At the GGA-PBE level, hexagonal TaNbCN in P6̄ (uniaxial strain ε = -1% along [0001]) shows a volume of 11.9 Å³/atom.
According to r²SCAN, tetragonal VAl in P4/mmm has a volume of 14.2 Å³/atom.
According to PET-OMat-S (machine-learned potential), monoclinic W₃CrO₁₂ in Cm (pressurized to 5 GPa) has a volume of 13.7 Å³/atom.
According to PET-OMat-S (machine-learned potential), CdMgTe2 in P3m1 has a volume of 35.4 Å³/atom.
According to GGA-PBEsol, hexagonal ScNbAs₂ in P6̄m2 (pressurized to 2.5 GPa) has a volume of 18.2 Å³/atom.
At the DFT-LDA level, trigonal Ga₂NP in P3m1 (biaxially strained by -0.5% in the (0001) plane) shows a volume of 15.2 Å³/atom.
According to GGA-PBEsol, tetragonal ZnSbBiS in P4/nmm (pressurized to 3 GPa) has a volume of 22.0 Å³/atom.
At the r²SCAN level, B1 lead sulfide (pressurized to 3 GPa) shows a volume of 25.4 Å³/atom. In the lab, PbS (Fm-3m) at ambient pressure shows a volume of 25.91 Å³/atom (150 K, diffraction).
According to GGA-PBE, hexagonal NbSiC₂ in P6₃mc has a volume of 12.5 Å³/atom.
According to PET-OMat-S (machine-learned potential), orthorhombic Au₃PdCu₄Sn₄ in Amm2 (uniaxial strain ε = -0.75% along [100]) has a volume of 18.3 Å³/atom.
According to GGA-PBE, triclinic Na₃LiFe₄O₈ in P1 has a volume of 13.2 Å³/atom.
At the GFN1-xTB (tight binding) level, rhombohedral TaSi₅C₆ in R3 shows a volume of 11.8 Å³/atom.